Computed values

tetragonal ordered Mg₀.₅Cd₀.₅SiP₂ [I-4], under biaxial strain of -1.2% in the (001) plane; HSE06; theoretical band gap: 2.23 eV
rhombohedral Y₂PtTe [R-3m]; r2SCAN; ρλ perpendicular to the c-axis: 28.75 10⁻¹⁶ Ω m²; (ρλ)_c: 18.86 10⁻¹⁶ Ω m²
trigonal Pt₇Ni₂ [P-31m], 2.5 GPa; PBEsol; magnetic moment: 0.35 Bohr magnetons per atom
rhombohedral Mg₂AlBiO₆ [R3]; SevenNet-l3i5 (machine-learned potential); stiffness matrix element C44: 80.93 GPa; polycrystalline Poisson's ratio ν (Hill average): 0.278; longitudinal sound velocity v_l (polycrystalline): 6.814 km/s; transverse elastic wave velocity in the polycrystal: 3.779 km/s; Debye temperature derived from elastic moduli: 562.4 K
rhombohedral Ag₂Cu₃ [R-3m]; MACE-MPA-0 (machine-learned potential); atomic volume: 15.6 Å3/atom
orthorhombic LaPdGa [Imm2]; PBEsol; electron-phonon resistivity at 300 K: 46.1 μΩ cm
rock-salt CaO [Fm-3m]; AFQMC; atomic volume: 13.9 Å3/atom [lab value: volume 13.92 Å³/atom (298 K, diffraction)]
tetragonal CdSiN₂ [I-42d], under biaxial strain of -2.4% in the (001) plane; LDA (remark: without LO-TO splitting); highest Γ-point phonon frequency: 926 cm-1
orthorhombic Ni₅Al₃ [Cmmm]; WC; density of electronic states g(E) within roughly 0.2 eV on either side of the Fermi level: 0.488 states/eV per atom
hexagonal Ti₂InO [P6₃/mmc]; MACE-MPA-0 (machine-learned potential) (remark: without LO-TO splitting); highest Γ-point phonon frequency: 376 cm-1
orthorhombic AlVO₄ [Cmcm]; LDA; E_form: -2.98 eV per atom
tetragonal K₅AgO₂S [P4/mmm]; SevenNet-l3i5 (machine-learned potential); incompressibility: 24 GPa
tetragonal Mg₂In [I4/mmm]; rev-vdW-DF2; mean carrier speed at the Fermi energy: 11.22 10⁵ m/s
monoclinic PbGe₂Si₅ [Cm], using the Sn₂PbSi₅ cell parameters; PBEsol (remark: without LO-TO splitting); highest Γ-point phonon frequency: 425 cm-1
monoclinic Sc₂Mn₂RuSn [C2/m]; HISS (remark: doubtful: it includes the strain energy of another functional's geometry); excess enthalpy over a mechanical mixture of P-3m1 Sc₂Ru₃Sn and P-3m1 Sc₂Mn₃Sn: -0.977 meV atom⁻¹
hexagonal Ru₅Rh [P-62m]; PET-MAD-S 1.6 (machine-learned potential); atomic volume: 13.6 Å3/atom